Within r2SCAN+rVV10, AgMo6Te6 (space group C2/m) is found to have a V/N of 25 Å3/atom. When it is measured, the volume is 24.63 Å³/atom (diffraction). Within r²SCAN, OsAgO<sub>3</sub> (space group R-3c) is found to have a largest atomic magnetic moment of 1.02 μ_B, a μ<sub>0M</sub> of 0.00 T and an energy gain of the FM state over the most stable alternative spin configuration of -181 meV per magnetic atom. B8 aluminium arsenide was studied in r²SCAN, where its bulk modulus K equals 93 GPa. When it is measured, the bulk modulus is 73 GPa (NiAs type, high-pressure phase, extrapolated to zero pressure, EDXD). Within r2SCAN+rVV10, monoclinic Sn<sub>5</sub>Cu<sub>6</sub> is found to have a V/N of 17 Å3/atom. Experimentally, it has a volume of 17.78 Å³/atom (diffraction).